First-principles data

We ran optB88-vdW on Fe₂Sr₃O₅Br₂ [I4/mmm, no. 139] (remark: not the ground state) and found that its net moment is 0.6 μB per atom.
When MgTe₃ [P4̄2₁m, no. 113] (-1% biaxial strain parallel to (001)) is calculated with PET-MAD-S 1.6 (machine-learned potential) (remark: without LO-TO splitting), the top optical phonon is 250 cm⁻¹.
We ran PET-OMAD-S (machine-learned potential) on Zr₂CN [P4/mmm, no. 123] (P4/mmm chemical order, 22% hetero-pairs) and found that its energy of formation is -1.5 eV per atom.
We ran DFT (PBEsol) on ZnPbSeTe [Fmmm, no. 69] (at 2 gigapascals) and found that its longest distance from Pb to its first shell of neighbours is 2.988 Å and its change in volume is -10.45 %.
When VTiO₃ [R3̄, no. 148] (+2% biaxial strain parallel to (0001)) is calculated with DFT (PBE) (remark: not the ground state), the strain normal to the (0001) plane is -2.108 %.
When HfO2 [P42/nmc] (+1.5% biaxial strain in the (001) plane, other dimensions held) is calculated with GW (G0W0@LDA), the calculated band gap is 6.3 eV. When unstrained HfO2 (amorphous) is measured, the band gap is 5.7 eV (electron energy loss spectroscopy).
We ran DFT-LDA on AuMn2TiO4 [Pmmm] and found that its energy of formation is -1.5 eV per atom.
When Ru₂CaSrO₆ [I4̄2m, no. 121] (+1% biaxial strain in (001), no Poisson relaxation) is calculated with DFT (PBE), the density of states within about 0.2 eV of the Fermi level is 0.466 states/eV per atom, the spin polarisation near the Fermi level is -47.82 %, the largest spin moment on one atom is 1.352 μB, the energy relative to the unstrained cell is 2.464 meV/atom and the mean in-plane stress, positive in tension is 3.483 GPa.
When B2 TlCl is calculated with SCAN, the volume is 28 Å³ per atom. In the lab, it shows a volume of 29.68 Å³/atom (diffraction).
When Nb₅Zr [P2/m, no. 10] ([010] axis strained uniaxially by -0.75%) is calculated with MACE-MPA-0 (machine-learned potential), the volume is 19 Å³ per atom.
When a two-dimensional structure of SnO (-0.5% in-plane biaxial strain) is calculated with PET-OMAD-S (machine-learned potential) (remark: doubtful: it relaxed to a cell whose proportions differ from the given one's by over 8%; without LO-TO splitting), the top optical phonon is 564 cm⁻¹.
We ran r2SCAN meta-GGA on SnSiO₄ [I4̄, no. 82] and found that its mean electron mass is 0.58 electron masses.
We ran GFN1-xTB (tight binding) on Al4PAs3 [Cm] and found that its shear modulus (Hill average) is 30.37 GPa, its Young's modulus (Hill average) is 79.28 GPa, its Poisson's ratio (Hill average) is 0.305, its Vickers hardness (empirical estimate) is 4.586 GPa, its longitudinal speed of sound in a polycrystal is 5.558 km/s and its transverse speed of sound in a polycrystal is 2.944 km/s.
We ran DFT (PBE) on Bi₂O₂Te [I4/mmm, no. 139] (at the lattice parameters of Bi₂O₂Se) and found that its bulk modulus is 102 GPa.
When SnInAgCu [P3m1, no. 156] (+3% biaxial strain parallel to (101̄0)) is calculated with DFT (PBEsol), the calculated band gap is 0.0 eV.
When a two-dimensional structure of TaTe₂ (+4.5% in-plane biaxial strain) is calculated with r2SCAN meta-GGA, the lowest optical phonon at the zone centre (negative if imaginary) is 89.80 cm⁻¹.
When CrMnP₂ [P6̄m2, no. 187] (at 3 gigapascals) is calculated with MACE-MPA-0 (machine-learned potential), the volume is 11 Å³ per atom.
We ran r2SCAN meta-GGA on V₃CuLiO₇ [P2₁/m, no. 11] and found that its net moment is 0.2 μB per atom.
We ran DFT-LDA on a sheet of HfS2 and found that its lowest optical phonon at the zone centre (negative if imaginary) is 155.0 cm⁻¹.
We ran DFT (PBEsol) on Zr₂PbCaO₆ [P4mm, no. 99] and found that its density is 6.142 g/cm³, its mean distance to the nearest neighbour is 2.109 Å, its lattice constant a is 4.074 Å, its lattice constant c is 8.561 Å and its shortest distance from Pb to another atom is 2.544 Å.
When La3Ru8B6 [Fmmm] (+5.4% shear strain between [100] and [001]) is calculated with PET-OMat-S (machine-learned potential), the energy relative to the unstrained cell is 9.653 meV/atom and the shear stress is 4.001 GPa.
When Al₂SrSi₂ [P3̄m1, no. 164] is calculated with DFT (PBEsol), the density of states within about 0.2 eV of the Fermi level is 0.147 states/eV per atom.
We ran PW91 on CrWSb2 [P-3m1] and found that its density of states at the Fermi level is 0.650 states/eV per atom, its mean Fermi velocity is 2.558 10⁵ m/s, its spin polarisation near the Fermi level is 64.39 % and its largest spin moment on one atom is 3.511 μB.
We ran DFT-LDA on BaPbZr2O6 [Cmmm] and found that its lowest optical phonon at the zone centre (negative if imaginary) is -106.2 cm⁻¹.
When Ti₂FeLaO₆ [I4̄2m, no. 121] is calculated with PBE+U, the density of states within about 0.2 eV of the Fermi level is 0.379 states/eV per atom, the spin polarisation near the Fermi level is -11.05 % and the largest spin moment on one atom is 3.622 μB.
We ran PET-OMat-S (machine-learned potential) on WHfN₂ [P6̄m2, no. 187] and found that its energy of formation is -0.8 eV per atom.
We ran DFT (PBEsol) on Cu and found that its density of states within about 0.2 eV of the Fermi level is 0.296 states/eV per atom, its mean Fermi velocity is 10.98 10⁵ m/s, its shear modulus (Hill average) is 58.97 GPa, its Young's modulus (Hill average) is 158.2 GPa, its elastic constant C11 is 206.2 GPa and its elastic constant C12 is 146.2 GPa. Measurements on it find a shear modulus of 48 GPa (bulk), a Young's modulus of 123 GPa (approximate), a C11 of 170 GPa (fcc, single crystal, 298 K) and a C12 of 121 GPa (fcc, single crystal, 298 K).
When MoWSe₄ [P6̄m2, no. 187] (+2.25% biaxial strain in (0001), no Poisson relaxation) is calculated with GW (G0W0@PBE), the calculated band gap is 1.2 eV. As measured, Mo0.5W0.5Se2 (monolayer, P63/mmc) has an optical gap of 1.63 eV (monolayer, 12 K, photoluminescence).
We ran DFT (PBE) on Pb₂LiCsCl₆ [P4/mmm, no. 123] (at 3 gigapascals) and found that its lattice constant a is 5.438 Å, its lattice constant c is 11.05 Å, its density is 3.897 g/cm³ and its mean distance to the nearest neighbour is 2.930 Å.
We ran DFT (PBE) on PbVO2S [P4/mmm] (at 9 GPa) and found that its calculated band gap is 0.0 eV.
When TaNbSi [Ima2, no. 46] (at the lattice parameters of HfTaSi) is calculated with DFT (PBEsol), the density of states within about 0.2 eV of the Fermi level is 0.649 states/eV per atom.
When AlAuAg [R3m, no. 160] is calculated with DFT (PBEsol), the volume is 16 Å³ per atom.